DFT results

Compound  Symmetry  System  Method  Remark  Result  measured
Ru$_{2}$Co$_{4}$Cu  P3m1, trigonal  -  PBEsol  -  density of electronic states g(E) within roughly 0.4 eV on either side of the Fermi level 1.038 states/eV per atom; spin polarization around the Fermi energy -29.20 %; Voigt–Reuss–Hill shear modulus 117.5 GPa; E$_{Hill}$ 303.6 GPa; C11 434.7 GPa; C12 180.6 GPa  -
TiCl2  C2/m  -  HSE06+D3  -  length of lattice vector a 13.04 Å; b 3.197 Å; c-axis length 5.837 Å; density 3.307 g/cc; avg. NN distance r$_{NN}$ 2.429 Å; lattice parameter β (conventional cell) 101.2 °  TiCl2 (P-3m1): density 3.13 g/cm³ (298 K, printed as relative density)
Co$_{2}$Pt  -  (110) surface slab, about 7 Å thick ({100} on the underlying cubic axes), with Rh for the outermost Co  LDA  -  E$_{vac}$ − E$_{F}$ 5.62 eV  -
Cd$_{2}$Zn$_{3}$SSe$_{4}$  C2, monoclinic  (100)-oriented surface, 18.2 Å film  r2SCAN  -  E$_{vac}$ − E$_{CBM}$ 4.51 eV  -
WCuAl  P3$_{1}$12, trigonal  (0001)-oriented surface, 4.2 Å film  r2SCAN+SOC  -  density of electronic states g(E) within roughly 0.2 eV on either side of the Fermi level 0.890 states/eV per atom  -
HgAlBSnO6  R3  -  TPSS  doubtful: it includes the strain energy of another functional's geometry  enthalpy of mixing ΔH$_{mix}$ from the R-3 end members HgB$_{2}$SnO$_{6}$ and HgAl$_{2}$SnO$_{6}$ 159.4 meV per atom  -
La2Ni4AuSb3  P-4m2  neutral Sb interstitial, 30-atom cell, from the pure elements  PBEsol  -  formation energy E$_{f}$ 2.22 eV  -
Ca$_{2}$AuGa  Fm-3m, cubic  -  r2SCAN  -  E$_{f}$ -0.62 eV/atom  -
LiCN4H2O  P-1  sheet, 1 layer  HSE12  -  E$_{vac}$ − E$_{CBM}$ 0.70 eV  -
InAlSe$_{2}$  P-1, triclinic  (110)-oriented surface, 14.1 Å film  HSE06  -  calculated E$_{g}$ 1.41 eV  -
K$_{2}$SCl$_{4}$Br$_{2}$  I4/m, tetragonal  (101)-oriented surface, 11.3 Å film  HSEsol  -  E$_{vac}$ − E$_{CBM}$ 3.98 eV  -
HfPdGe  Pnma, orthorhombic  -  PBEsol  -  elastic Debye temperature θ$_{D}$ 347.4 K  -
ZrAuGa  P6$_{3}$mc, hexagonal  (11-20)-oriented surface, 6.5 Å film  r2SCAN+SOC  -  E$_{vac}$ − E$_{F}$ 4.58 eV  -
Mg$_{3}$La$_{4}$Y  P4/mmm, tetragonal  Lu-on-Y substitution, 1 in 4  AM05  -  density of electronic states g(E) within roughly 0.4 eV on either side of the Fermi level 1.201 states/eV per atom  -
stannite-type Cu2HgSnTe4  -  Pb incorporated on the Sn sublattice, 1 in 4  r2SCAN+rVV10  -  substitutional energy 0.34 eV  -
LuSc$_{2}$CuO$_{6}$  P-1, triclinic  -  MACE-MPA-0+D3(BJ) (machine-learned potential)  -  polycrystalline transverse sound velocity 3.278 km s⁻¹; elastic Debye temperature θ$_{D}$ 487.4 K  -
TiNbZn2  P4/mmm  neutral N interstitial, 32-atom cell, from the pure elements  r2SCAN+SOC  -  formation energy E$_{f}$ -1.83 eV  -
V$_{8}$Ir  I4/mmm, tetragonal  (100)-oriented surface, 4.4 Å film  HSE06  doubtful: it includes the strain energy of another functional's geometry  surface formation energy 3.40 J/m2  -
CuAuSn$_{8}$  C222, orthorhombic  -  r2SCAN  -  cell volume per atom 24.7 Å^3/atom  -
SrNiCuSi  R3m  (11-20) surface, 10.1 Å film  r2SCAN  -  avg. NN distance r$_{NN}$ 2.483 Å; slab thickness between the outermost nuclei 8.941 Å; shortest interatomic contact 2.252 Å  -
Nb$_{2}$IrPdSi$_{2}$  Pmc2$_{1}$, orthorhombic  (010)-oriented surface, 22.0 Å film  r2SCAN  -  density of electronic states g(E) within roughly 0.2 eV on either side of the Fermi level 0.617 states/eV per atom  -
ScZrRuGa  P4mm  -  PBEsol  -  C13 107.7 GPa; C33 147.1 GPa; C44 76.19 GPa; Poisson's ratio (Voigt–Reuss–Hill average) 0.300; polycrystalline longitudinal sound velocity 5.340 km s⁻¹; polycrystalline transverse sound velocity 2.852 km s⁻¹  -
Cr3Si-type Nb$_{3}$Al  -  Sc-on-Nb substitution, 1 in 24  r2SCAN  -  substitutional energy 0.13 eV  -
Ti$_{11}$Sb$_{5}$  C2, monoclinic  neutral Ti antisite on the Sb site (site 2 of 2), 32-atom cell  PBEsol  -  density of electronic states g(E) within roughly 0.4 eV on either side of the Fermi level 1.069 states/eV per atom  -
LaB2C  R-3m  neutral La vacancy (3-fold site), 48-atom cell  r2SCAN  -  mean outward displacement of first-shell atoms from the defect site 0.042 Å; maximum atomic displacement in the host lattice 0.159 Å  -
Sc$_{3}$C$_{2}$Sb  P6$_{3}$/mmc, hexagonal  neutral Sb vacancy defect, 36-atom cell, from the pure elements  LDA  doubtful: it includes the strain energy of another functional's geometry  formation energy E$_{f}$ 1.45 eV  -
Pt$_{4}$Ni$_{5}$  C2/m, monoclinic  (110)-oriented surface, 6.7 Å film  PBEsol  -  calculated E$_{g}$ 0.00 eV  -
MgRh$_{4}$In$_{3}$  I4/mmm, tetragonal  -  PBEsol  -  bulk modulus B$_{0}$ 165 GPa  -
CaZrMn4Si4  P4/mmm  Ga substituting for Si (site 2 of 2), 1 in 16  HSE06  -  density of electronic states g(E) within roughly 0.4 eV on either side of the Fermi level 0.279 states/eV per atom; total spin moment per cell 61.58 μB; largest atomic spin magnetic moment 4.050 μB  -
Ag3PS4  Pmn21  Rh substituting for P, 1 in 4  OFR2  -  calculated largest gap near E$_{F}$ 0.502 eV; calculated E$_{gap}$ (HOMO-LUMO) 0.502 eV  undoped Ag3PS4 (Pmn21): optical gap 2.43 eV (at room temperature, by diffuse reflectance)
Pt$_{4}$PdCu$_{7}$  P-3m1, trigonal  -  r2SCAN-L  -  density of electronic states g(E) within roughly 0.4 eV on either side of the Fermi level 0.420 states/eV per atom  -
ZrMo$_{2}$VS$_{8}$  Pmm2, orthorhombic  Te-on-S substitution (next to 2 Mo and 1 V), 1 in 16  MS-B86bl  -  density of electronic states g(E) within roughly 0.4 eV on either side of the Fermi level 0.513 states/eV per atom  -